Calculated properties

K₃FeO₄ in I4/mmm by MACE-MPA-0 (machine-learned potential) → volume per atom 18.1 Å³ per atom; vs experiment: K3FeO4 (Pnma): volume = 17.15 Å³/atom (diffraction)
Ge₃SeTe₂ in Pmmn, -1% biaxial strain in the (100) plane by DFT-PBEsol → energy relative to the unstrained structure 1.942 meV per atom, mean in-plane stress (negative in compression) -1.150 GPa
BaCd₂P₂ in P-3m1, +1.5% biaxial strain in the (11-20) plane by DFT-r2SCAN → energy relative to the unstrained structure 3.997 meV per atom, mean in-plane stress (negative in compression) 1.679 GPa
LuPd₄ in I4/m by DFT-PBEsol → C33 205.6 GPa, C44 71.91 GPa, Poisson's ratio (Voigt–Reuss–Hill average) 0.351, polycrystalline longitudinal sound velocity 4.311 km/s, aggregate shear-wave velocity VS 2.065 km/s, Debye characteristic temperature from elastic data 274.1 K